Computed values

half-Heusler LuPdBi [F-43m]
functional: PBEsol
average volume per atom: 23.5 Å³/atom

IrSi2 [No. 225], under uniaxial strain of +2.4% in the [001] direction
functional: PET-OMAD-S (machine-learned potential)
lowest optical phonon frequency at Γ (imaginary shown as negative): 261.0 cm-1

CoNi2Cu3 [No. 47], under uniaxial strain of -2% in the [010] direction
functional: MACE-MPA-0 (machine-learned potential)
average volume per atom: 11.4 Å³/atom

ilmenite-type ZnSiO3 [R-3]
functional: PBE
cell parameter a: 4.804 Å
cell parameter along the c axis: 14.00 Å
mass per unit volume: 5.039 g/cm³
average nearest-neighbor distance: 1.833 Å
minimum first-shell distance around Zn: 1.992 Å
maximum first-shell bond length around zinc: 1.992 Å
measured: a = 4.746, c = 13.757 Å (ilmenite), density 5.253 g/cm³ (ilmenite, X-ray density, powder X-ray diffraction)

GeSi2O6 [C222], -1% uniaxial strain along [001]
functional: PBE
strain energy E_s: 0.364 meV per atom
longitudinal stress in uniaxial tension (+) or compression (−): -0.732 GPa

HfTi3O8 [Cm], -1% biaxial strain in the (100) plane
functional: PBEsol
calculated band-gap energy: 2.79 eV

Ta2W2Mo [No. 42], under uniaxial strain of -1.6% in the [001] direction
functional: rev-vdW-DF2
electronic DOS in a window of about ±0.2 eV centered on the Fermi energy: 0.558 states/eV per atom
strain energy E_s: 3.734 meV per atom
longitudinal stress in uniaxial tension (+) or compression (−): -4.467 GPa

K4LiAlF8 [No. 12]
functional: HSE06@PBE
calculated band-gap energy: 7.88 eV

ordered In0.5Ga0.5N [No. 26], under uniaxial strain of -1% in the [001] direction
functional: PBE
remark: doubtful
longitudinal stress in uniaxial tension (+) or compression (−): -2.216 GPa

HfTiSn2S8 [No. 12]
functional: HSEsol
calculated smallest valence-to-conduction band gap at the same k-point: 0.868 eV

chalcopyrite CGSe
functional: PBE+D3(BJ)
average volume per atom: 22.1 Å³/atom
measured: volume 21.76 Å³/atom (293 K, diffraction)

Mo6NiRh [No. 200], -1% (110) biaxial strain
functional: PBE
calculated band-gap energy: 0.00 eV